First-principles data

compound, symmetry, case, method, remark, result, experiment
B2 VMn(1 1 0) surface, -, 4.0 Å thick, GGA-PBEsol, doubtful: it includes the strain energy of another functional's geometry, specific surface energy 3.31 J/m^2, -
CaGa₂C₂, "P2/m, monoclinic", -, r²SCAN+rVV10, -, calculated VBM–CBM gap 0.00 eV, -
FeSi-type OsSi(0 0 1) surface, "P2₁3, cubic", 9.6 Å thick, r²SCAN, -, specific surface energy 2.92 J/m^2, -
ordered Al₀.₅Ga₀.₅B₂N₃, "Pm, monoclinic", "neutral N-site vacancy (site 3 of 6), 24-atom cell, chemical potentials of the pure elements", r²SCAN, -, defect formation enthalpy ΔHf 2.77 eV, -
Cu₂TlSe₂, "I4/mmm, tetragonal", -, GGA-PBE, -, DOS within ~0.4 eV of EF 0.489 states/eV per atom, -
spinel CdAl₂S₄, "Fd-3m, cubic", "neutral Cd-site vacancy, 28-atom supercell", rev-vdW-DF2, "doubtful: the moment doesn't fit the electron count, so bands are partly filled on this k-mesh", calculated largest eigenvalue gap in the neighborhood of the Fermi level 2.414 eV; calculated energy of the lowest unoccupied state relative to the highest occupied state 0.000 eV, "undoped CdAl2S4 (I-4): band gap = 3.94 eV (single crystal, 85 K, transmittance and reflectance)"
Sn₃S₂Se₄, "R3, rhombohedral", -, GGA-PBE, -, CBM effective mass 0.30 mₑ, -
IrCo₃(1 1 0) surface, "Cmc2₁, orthorhombic", 13.1 Å thick, GGA-PBE, -, magnetic moment 1.47 μ_B/atom, -
LuF3, P-3m1, "(10-10) surface, 10.1 Å film", GGA-PBEsol, -, specific surface energy 0.39 J/m^2, -
BaAgBi, "P6₃/mmc, hexagonal", -, r²SCAN, -, unit-cell parameter a 4.983 Å; cell parameter along the c axis 9.347 Å, "a = 4.942, c = 9.125 Å (293 K, diffraction)"
PdAu₂Cu₃Sn₆, "R3, rhombohedral", -, PET-MAD-S 1.6 (machine-learned potential), -, K0 85 GPa, -
ordered Ta₀.₇₅Nb₀.₂₅C(0 1 0) surface, "C2/m, monoclinic", 6.3 Å thick, GGA-PBEsol, -, E_vac − EF 4.24 eV, -
AuAg₂(0001) surface, "P-3m1, trigonal", 14.5 Å thick, GGA-PBE, -, E_vac − EF 4.57 eV, -
tetragonal Cu₂CdGeSe₄, -, "Co-for-Cu substitution, on 1 of 8 sublattice sites", GGA-PBEsol, -, unit-cell parameter a 5.741 Å; cell parameter along the c axis 11.02 Å; average distance from the dopant site to its 4 nearest neighbors 2.331 Å; volume change per atom -0.014 %, -
NiCu2, Immm, "(100) surface, 3.7 Å film", r²SCAN, -, E_vac − EF 4.47 eV, -
Hf₂V₂CN₃(0 1 0) surface, "C2/m, monoclinic", 4.6 Å thick, LDA, doubtful: it includes the strain energy of another functional's geometry, specific surface energy 3.27 J/m^2, -
CoNiSi₂(0 0 1) surface, "P2₁, monoclinic", 8.9 Å thick, GGA-PBE, -, specific surface energy 1.25 J/m^2, -
WC-type MoN, -, "W-for-Mo substitution, 25% W-doped", PBE+SOC, -, DOS within ~0.4 eV of EF 0.565 states/eV per atom, -
HfZrS3Se, P3m1, "neutral O interstitial, 24-atom cell, from the pure elements", MACE-MPA-0+D3(BJ) (machine-learned potential), -, defect formation enthalpy ΔHf -1.51 eV, -
FePt₂Ni, "P4/mmm, tetragonal", -, GGA-PBE, -, DOS within ~0.4 eV of EF 1.166 states/eV per atom; spin polarisation near the Fermi level -35.75 %; maximum site-projected spin moment 2.959 μ_B, -
TaMoN₂, "P-3m1, trigonal", -, SCAN, -, ΔHf -0.75 eV atom⁻¹, -
GaPO₄(1 0 0) surface, "I-4, tetragonal", 4.9 Å thick, PW91, -, E_vac − E_CBM 5.20 eV, -
Ta₂O₅(1 0 0) surface, "Pmmn, orthorhombic", 5.8 Å thick, HSE06@PBE, -, calculated smallest direct gap 4.717 eV, "bulk Ta2O5 (Amm2): band gap = 4.0 eV (powder, diffuse reflectance)"
PtCu₃(1 0 0) surface, "P2/m, monoclinic", 4.2 Å thick, LDA, -, E_vac − EF 5.59 eV, -
VPd₃Ni₂SiGe₂, "Pm, monoclinic", -, GGA-PBEsol, -, ΔHf -0.40 eV atom⁻¹, -
SrLaGaO4, I4mm, "(100) surface, 3.8 Å film", GGA-PBE, -, E_vac − E_CBM 1.35 eV, -
W₂Mo(10-10) surface, "P-3m1, trigonal", 11.6 Å thick, GGA-PBE, -, E_vac − EF 3.83 eV, -
Mg₃P₂, "Pn-3m, cubic", -, HSE06@PBE, -, calculated VBM–CBM gap 1.80 eV, Mg3P2 (Ia-3): band gap = 1.6 eV (approximate value)
TiPtSe₂Te₂, "Cm, monoclinic", "atomically thin sheet, 2 monolayers", LDA, doubtful, ionization potential 5.00 eV, -
BaSbO2Cl, Cmcm, -, WC, -, ΔHf -2.14 eV atom⁻¹, -
SrAu₂O₄, "I4₁/a, tetragonal", "neutral Au self-interstitial, 28-atom supercell", rSCAN, -, calculated largest eigenvalue gap in the neighborhood of the Fermi level 1.470 eV; calculated energy of the lowest unoccupied state relative to the highest occupied state 0.053 eV, -
Zr2N2S, C2/m, under +2.4% of biaxial strain in the (11-20) plane, GGA-PBEsol, -, unit-cell parameter a 6.375 Å; length of lattice vector b 3.521 Å; cell parameter along the c axis 6.523 Å, -